First-principles data

GGA-PBE predicts that WC-type molybdenum phosphide (-2% biaxial strain in the (10-10) plane) has a volume of 14 Å³/atom. When unstrained MoP (P-6m2) is measured, the volume is 14.35 Å³/atom (diffraction).
RPBE gives orthorhombic Ti3CoSi4 (space group Pmmm, #47) (at 16 GPa) a density of states within about 0.2 eV of the Fermi level of 0.763 states/eV per atom, a spin polarisation near the Fermi level of -18.92 % and a largest spin moment on one atom of 0.657 μB.
GGA-PBE gives tetragonal La3Ti2N3O4 (space group I-4m2, #119) a volume of 14 Å³/atom.
PBE+D3(BJ) gives trigonal Nb2S3Se (space group P3m1, #156) (+1% biaxial strain in the (0001) plane) a strain normal to the (0001) plane of -0.541 %.
GGA-PBE predicts that rhombohedral PdAg4Cd2Au (space group R-3m, #166) has a density of 10.95 g/cm³, a mean distance to the nearest neighbour of 2.847 Å, a lattice constant a of 4.680 Å, a lattice constant c of 23.03 Å and a mean distance from the Au site to its 8 nearest neighbours of 2.872 Å.
GGA-PBEsol gives rhombohedral AuZn3SbO6 (space group R-3c, #167) a density of 7.351 g/cm³, a mean distance to the nearest neighbour of 1.961 Å, a lattice constant a of 8.857 Å, a lattice constant c of 12.19 Å and a mean distance from the Au site to its 6 nearest neighbours of 2.513 Å.
GGA-PBE gives rhombohedral SrGeS3 (space group R32, #155) a formation energy of -0.8 eV/atom.
LDA gives ZrSnS2Se2 (space group Cm) (+2.4% biaxial strain in the (100) plane, other dimensions held) (remark: doubtful) a density of states within about 0.2 eV of the Fermi level of 0.227 states/eV per atom.